Calculated properties

wurtzite ZnSe by r2SCAN meta-GGA => volume 23 Å³/atom; vs observed: volume 22.39 Å³/atom (diffraction)
TaNbS5 (P1) by MACE-MPA-0+D3(BJ) (machine-learned potential) => bulk modulus 52 GPa
coesite (SiO2) (C2/c), ε_biax = -3% in the (001) plane by DFT (PBEsol) => lattice constant a 6.961 Å, lattice constant b 12.07 Å, lattice constant c 7.192 Å, density 3.002 g/cm³, mean distance to the nearest neighbour 1.609 Å, shortest distance from O to its first shell of neighbours 1.586 Å; vs observed: SiO2 (coesite, C2/c): a = 7.143, c = 12.36 Å (296 K, monoclinic setting with gamma = 120 deg, X-ray diffraction, on the paper's own axes); unstrained SiO2 (α tridymite, C2/c): density 2270 kg/m³
HgCdBr2I2 (P-4m2), ε_biax = +3% in the (001) plane by GW (G0W0@PBE) => calculated smallest direct gap 2.293 eV
Co5Y2Si4 (Cmce) by DFT (PBE) => energy of formation -0.7 eV/atom
MgSiN2 (P3m1) by GW (G0W0@PBE) => calculated band gap 2.8 eV; vs observed: MgSiN2 (wurtzite-type superstructure, orthorhombic, Pna21): band gap 5.6 eV (powder, X-ray absorption and emission spectroscopy)
Cu by DFT (PBEsol) => volume 11 Å³/atom; vs observed: volume 11.49 Å³/atom (180 K, diffraction)
Cu6WZr (Pmm2) by MACE-MPA-0 (machine-learned potential) (remark: without LO-TO splitting) => top optical phonon 206 cm-1
Ti3NbO8 (Pmm2), ε_biax = -2.4% in the (010) plane by MACE-MPA-0 (machine-learned potential) => volume 18 Å³/atom
Mo, +2.4% axial strain in the [111] direction by DFT-LDA => density of states within about 0.2 eV of the Fermi level 0.624 states/eV per atom, mean Fermi velocity 8.198 10⁵ m/s, energy relative to the unstrained cell 6.740 meV/atom, uniaxial stress, positive in tension 5.903 GPa
Al6La (P4/nbm) by rSCAN => calculated band gap 0.0 eV
GaInP2 (Pmn21), +1% axial strain in the [100] direction by DFT (PBEsol) => mean electron mass 0.07 m_e; vs observed: GaInP2 (alloy, F-43m): electron mass 0.092 m_e (film, optically detected cyclotron resonance)
CdY (Pm-3m), fixed TmCd cell by DFT-LDA => density of states within about 0.2 eV of the Fermi level 1.222 states/eV per atom, mean Fermi velocity 2.753 10⁵ m/s
CrTa4C5 (R-3m), ε_biax = -1.5% in the (10-10) plane, all other strains zero by DFT (PBEsol) => mean distance to the nearest neighbour 2.147 Å, shortest distance from C to its first shell of neighbours 2.070 Å, longest distance from C to its first shell of neighbours 2.223 Å
WC-type NbN (P-6m2), +2% biaxial strain in the (0001) plane by LDA+SOC => density of states within about 0.2 eV of the Fermi level 0.140 states/eV per atom
Pd3Ta (Pm-3m) by PET-OMat-S (machine-learned potential) => lowest optical phonon at the zone centre (negative if imaginary) 96.17 cm⁻¹